Calculated properties

HSE06 gives Pb2MnHgO4 in P4/mmm (at 5 GPa) a calculated band gap E_g of 0.55 eV. LDA gives SSe2Zn3 in P-3m1 a calculated band gap E_g of 0.00 eV. HSE06@PBE predicts that B6N5P in R3 has a calculated band gap E_g of 4.81 eV. PBE gives antifluorite Ca2Ge (+4.5% (001) biaxial strain, out-of-plane dimension fixed) a calculated band gap E_g of 0.55 eV. Measurements on HfS2 (P-3m1) find a band gap of 2.0 eV (1T layered). PBE+D3(BJ) gives 1T-HfS2 in P-3m1 a calculated band gap E_g of 0.85 eV. r²SCAN+D3(BJ) gives N2SiZn in R3m (with the lattice vectors of ZnGeN2) a calculated band gap E_g of 0.47 eV. HSE06 gives Ba2ZrHfO6 in P4/mmm a calculated band gap E_g of 4.78 eV. LDA predicts that CdMgS10 in C2/m has a calculated band gap E_g of 0.54 eV. optB88-vdW predicts that S7SeW4 in Cm (under biaxial strain of -2% in the (100) plane) has a calculated band gap E_g of 1.04 eV. In experiments on unstrained AgScO2 (R-3m), the optical gap is 3.8 eV (powder, diffuse reflectance). LDA predicts that AgScO2 in R-3m (on the lattice of KScO2) has a calculated band gap E_g of 1.05 eV. In the lab, Al (Fm-3m) at ambient pressure shows a band gap of 0 eV (a metal, no gap). LDA predicts that Al in Fm-3m (at p = 4 GPa) has a calculated band gap E_g of 0.00 eV. PBE+D3 predicts that a sheet of AlBSb2 has a calculated band gap E_g of 0.60 eV.